Calculations on Co2Pd [I4/mmm] with MACE-MPA-0 (machine-learned potential) yield a heat of formation of 0.04 eV per atom.
With PET-MAD-S 1.6 (machine-learned potential), we obtain for InY6Li [P-6m2] (with the lattice vectors of CaY6Li) a compression modulus of 28 GPa.
Calculations on Te [Pm-3m] with revTPSS yield a calculated energy gap of 0.00 eV. When Te (P3121) is measured, the band gap is 0.33 eV.
With vdW-DF-cx, we obtain for TaNb3S7Te [Cm] a heat of formation of -1.21 eV per atom.
Calculations on AuGaSTe [R3m] with PBE yield an a-axis length of 4.240 angstrom, a lattice constant c of 20.67 angstrom, a crystallographic density Dx of 6.599 g cm⁻³ and a mean distance to the closest neighbouring atom of 2.432 angstrom.
Calculations on GeSi3C4 [R3m] with PET-MAD-S 1.6 (machine-learned potential) yield a volume per atom of 10.8 A^3/atom.
With PBEsol+D3(BJ), we obtain for MgCdSSe [P3m1] (+2.4% axial strain in the [11-20] direction) a hole conductivity effective mass (directional harmonic mean) of 0.468 m0.
With LDA, we obtain for MnFe2Ni5 [C222] (biaxial ε∥ = +1%, (001) plane) a magnetic moment of 1.39 μB per atom.
Calculations on B4 MgO (P = 4.5 GPa) with SCAN yield a volume per atom of 10.6 A^3/atom. As measured, MgO (Fm-3m) at ambient pressure has a volume of 9.35 Å³/atom (300 K, diffraction).
With SCAN, we obtain for B5N3Sb2 [R3m] (remark: doubtful: it includes the strain energy of another functional's geometry) a heat of formation of 0.28 eV per atom.
With PBE, we obtain for Ti3Ag [Pm-3m] a near-Fermi-level density of states (DOS, window half-width ≈ 0.2 eV) of 1.696 states/eV per atom, a mean Fermi speed of 1.681 10⁵ m/s, a spin polarization near the Fermi level of -14.49 % and a maximum local spin moment of 0.227 μ_B.
With rigid-ion Morse (force field), we obtain for MgZnSi2O6 [R3] (-3.6% axial strain in the [11-20] direction) a volume per atom of 9.1 A^3/atom.
With PBE+U, we obtain for Rb6FeO4 [P6_3mc] a volume per atom of 26.0 A^3/atom.
Calculations on MgSnN2 [P3m1] with vdW-DF-C09 yield a heat of formation of -0.52 eV per atom.
Calculations on Rb2MoO4 [Fd-3m] with HSE06@PBE yield a calculated minimum direct energy gap of 6.455 eV.
Calculations on PbZrO3 [P4mm] with LDA yield a me* of 0.31 m0.
With PBE, we obtain for In7PAs3Sb3 [Imm2] (-3% biaxial strain in the (001) plane) an a-axis length of 4.361 angstrom, a b of 4.361 angstrom, a lattice constant c of 45.70 angstrom, a crystallographic density Dx of 5.443 g cm⁻³, a mean distance to the closest neighbouring atom of 2.693 angstrom and a shortest bond length from As to its first coordination sphere of 2.676 angstrom.
Calculations on ScInB2O6 [R-3] (-1.2% axial strain in the [1-100] direction) with PET-MAD-S 1.6 (machine-learned potential) yield a volume per atom of 10.2 A^3/atom.
Calculations on W2VGe2Si4 [C2/m] with PBEsol yield a near-Fermi-level density of states (DOS, window half-width ≈ 0.2 eV) of 0.321 states/eV per atom.
Calculations on O3-LiMnO2 [R-3m] with PBE (remark: not the ground state) yield a near-Fermi-level density of states (DOS, window half-width ≈ 0.2 eV) of 0.708 states/eV per atom, a mean Fermi speed of 1.425 10⁵ m/s, a spin polarization near the Fermi level of 92.84 % and a maximum local spin moment of 3.685 μ_B. As measured, LiMnO2 (Pmmn) has an ordered moment of 3.69 μB (for Mn, at 11 K, by neutron diffraction, on a powder).
With ADP (force field), we obtain for TaCu [Pm-3m] (initialized in the P4/mmm phase) an arithmetic mean of the Voigt and Reuss shear moduli of 126.8 GPa, a modulus of elasticity (Hill average) of 341.3 GPa, an energy relative to the CuPt-type phase of -147.4 meV/atom and a Poisson's ratio νH in the Hill approximation of 0.346.
With PBE+D3(BJ), we obtain for TaSe2 [P63/mmc] a near-Fermi-level density of states (DOS, window half-width ≈ 0.2 eV) of 0.774 states/eV per atom.
Calculations on TaW6 [C2/m] (-3.6% biaxial strain in the (001) plane) with r²SCAN yield a volume per atom of 15.5 A^3/atom.
With HSE06, we obtain for ZnSnSb2 [P-4m2] a calculated energy gap of 0.00 eV. Experimentally, ZnSnSb2 (phase not stated) has a band gap of 0.4 eV (298 K).
Calculations on ordered In0.5Ga0.5As [P3m1] with PET-OMat-S (machine-learned potential) yield a lowest ω_opt(Γ) (< 0 if imaginary) of 43.36 cm^-1.
With PET-OMAD-S+D3(BJ) (machine-learned potential), we obtain for ordered Cd0.5Zn0.5F2 [Cmmm] (under uniaxial strain of -3% in the [100] direction, other dimensions fixed) an elastic strain energy of 7.200 meV/atom and a uniaxial tensile stress (negative in compression) of -6.016 GPa.
With r²SCAN, we obtain for ordered Zn0.5Cd0.5O [P4/mmm] an a-axis length of 3.201 angstrom, a lattice constant c of 4.515 angstrom, a crystallographic density Dx of 7.528 g cm⁻³, a mean distance to the closest neighbouring atom of 2.257 angstrom, a shortest bond length from Cd to its first coordination sphere of 2.257 angstrom and a maximum distance from Cd to its first-shell neighbors of 2.264 angstrom.
With PBE+D3(BJ), we obtain for Sn4S6TeSe [Pm] a volume per atom of 24.2 A^3/atom.
Calculations on ordered MgS0.5Se0.5 [Pmn2_1] with PET-MAD-S 1.6 (machine-learned potential) (remark: without LO-TO splitting) yield a highest-frequency Γ mode without LO–TO splitting of 348 cm^-1.
Calculations on HfZr2O6 [P-3m1] with GW (G₀W₀@PBE) yield a calculated minimum direct energy gap of 5.055 eV.
Calculations on Sn3S5Se [P3m1] with r2SCAN+rVV10 yield a me* of 0.42 m0.
With PET-MAD-S 1.6 (machine-learned potential), we obtain for Ta2Al3C4 [P63/mmc] (-1% uniaxial strain along [1-100]) an elastic strain energy of 1.245 meV/atom and a uniaxial tensile stress (negative in compression) of -3.551 GPa.